When cubic Li₂AuGe (F4̄3m, cubic) is calculated with GGA-PBE, the volume is 15.2 Å³ per atom. Experimentally, it has a volume of 14.68 Å³/atom (diffraction).